| Formula | Symmetry | Case | Theory | Resistivity ρ at 300 K [μΩ-cm] | measured |
|---|---|---|---|---|---|
| Mo2Zn intermetallic | P-3m1 | on the lattice of Mo2Al | DFT-PBEsol | 11.7 | - |
| L12 Au3Pt | - | - | DFT-r2SCAN | 4.1 | - |
| VNb5N6 (vanadium niobium nitride) | P-62m | - | DFT-PBEsol | 19.0 | - |
| Ta3WSi2 (tantalum tungsten silicide) | Fmm2 | - | DFT-PBEsol | 45.9 | - |
| Sc2SnO (scandium tin oxide) | R-3m | - | DFT-PBEsol | 22.4 | - |
| TaNb2MoP4 (tantalum niobium molybdenum phosphide) | P3m1 | on the lattice of TaW2MoP4 | DFT-PBEsol | 21.9 | - |
| ZrTaIr2 intermetallic | Pm | - | DFT-r2SCAN | 25.5 | - |
| Hf2InC (hafnium indium carbide) | R3m | - | DFT-PBEsol | 12.3 | Hf2InC (P63/mmc): resistivity 20 μΩ cm (polycrystal, 295 K) |
| Ni2GaAl | P4/mmm | - | DFT-PBEsol | 7.7 | - |
| Pd (palladium) | Fm-3m | -1.6% uniaxial strain along [111] | DFT-r2SCAN | 9.2 | unstrained Pd (fcc, Fm-3m): resistivity 10.8 μΩ cm (273 K) |
| Cd2InN (cadmium indium nitride) | R-3m | on the lattice of Mg2InN | DFT-PBEsol | 48.5 | - |
| SrMg2PtCd | I4mm | on the lattice of SrMg2PtIn | DFT-r2SCAN | 15.0 | - |